Calculated properties

- MoTiN2 [P63/mmc, no. 194]: r2SCAN meta-GGA calculated band gap 0.00 eV
- 4H-SiC, doped with 10^17.8 cm⁻³ Al, grown at 2100 °C with anion share 1: VASP (PBEsol) (remark: in holes, at the solubility limit) log10 of the doping limit per cm³ 20.62
- Si:O (thickness 1.9 µm, background doping 2e14 cm⁻³): VASP (PBE, full mesh) first level above the valence edge 0.900 eV, last level's depth under the conduction edge 0.254 eV, log10 of the dark current -19.7 A/cm²
- Zr2Cs2O5 [C2/m, no. 12]: r2SCAN meta-GGA density 4.72 g/cm³, energy above competing phases 34 meV/atom, cohesive energy 5.99 eV/atom
- Ca2H2P2O8 [C2, no. 5]: r2SCAN meta-GGA density 3.01 g/cm³, energy above competing phases 43 meV/atom, cohesive energy 5.29 eV/atom; vs lab value: Ca2H2P2O8 (monetite, P-1): density 2.929 g/cm³ (298 K)
- Y2BrF5 [P-3, no. 147]: r2SCAN meta-GGA density 4.95 g/cm³, energy above competing phases 19 meV/atom, cohesive energy 5.82 eV/atom
- Ta2Hg2O7 pyrochlore: r2SCAN meta-GGA density 10.09 g/cm³, energy above competing phases -23 meV/atom, cohesive energy 5.49 eV/atom
- Pt2LaGe2 [I4/mmm, no. 139]: r2SCAN meta-GGA net moment 0.00 μB/atom
- Ge, doped with 10^20.02 cm⁻³ Al, grown at 800 °C: VASP (PBEsol with hybrid band edges) log10 of the holes per cm³ 20.02, acceptor level 0.00694 eV, log10 of the compensating charge per cm³ 13.42, log10 of the solubility per cm³ 20.35, supersaturation -0.197 eV
- TeSeI2 [R3m, no. 160]: optB86b-vdW density 5.75 g/cm³, states at Fermi level 0.004 per eV per atom
- InNi4La (110) [F-43m, no. 216], spin-restricted: r2SCAN meta-GGA surface energy 1.19 J/m2
- SnIn3Br5 (011) [P-1, no. 2]: r²SCAN+rVV10 surface energy 0.20 J/m2
- Al4Cs6O9 [R-3m, no. 166]: r2SCAN meta-GGA volume 19.3 Å³/atom
- Ba2Na4K6O7 [P-3m1, no. 164]: r2SCAN meta-GGA volume 19.1 Å³/atom
- Ni2ErP2 (103) [I4/mmm, no. 139]: RPBE adsorption energy of CH3 by RPBE 1.02 eV, adsorption energy of C by RPBE 3.19 eV, adsorption energy of C less that of CH3 by RPBE 2.16 eV
- 0.15% Zr-doped Cu with 150 nm grains and Σ5(310) GBs: our DFT code (PBE) with saddles solute left in the grains 0.073 at%, segregation energy -1.63 eV, log10 of the lifetime in hours 6.39
- Heusler AlHfPd2 [Fm-3m, no. 225]: r2SCAN meta-GGA density 10.67 g/cm³, energy above competing phases -2 meV/atom, cohesive energy 5.37 eV/atom, states at Fermi level 0.55 per eV per atom
- Tl2Pd [I4/mcm, no. 140]: r²SCAN+rVV10 volume 22.0 Å³/atom; vs lab value: volume 21.58 Å³/atom (diffraction)
- BaAl2Si2 [I4/mmm]: r2SCAN meta-GGA density 3.57 g/cm³, energy above competing phases 12 meV/atom, cohesive energy 4.07 eV/atom, states at Fermi level 0.19 per eV per atom
- pyrochlore Hf2La2O7: r2SCAN meta-GGA density 7.93 g/cm³, energy above competing phases -70 meV/atom, cohesive energy 7.53 eV/atom; vs lab value: density 7.84 g/cm³ (pyrochlore)
- ordered Hf0.5Ti0.5NiP [Pmn21, no. 31]: r2SCAN meta-GGA net moment 0.00 μB/atom
- Th2Al [I4/mcm]: DFT (PBE) energy of formation -0.23 eV/atom
- chalcostibite CuSbS2 [Pnma, no. 62]: DFT (PBE) density 4.86 g/cm³, energy above competing phases -14 meV/atom, cohesive energy 3.34 eV/atom; vs lab value: density 4.959 g/cm³ (chalcostibite, natural mineral, specific gravity)
- SnSe with 10^19.77 sodium dopant atoms per cubic centimetre, synthesized at 590 °C with the anion share set to 1: HSE (33% exact exchange) defect energies in mass action log10 of the holes per cm³ 19.79, log10 of the compensating charge per cm³ 16.31, supersaturation -0.0331 eV